Benchmark for CsCeF5 (P21/c)

Volume
- experiment: 17.29 Å³/atom (295 K, diffraction)
- calculated, r2SCAN: 17.31 Å³/atom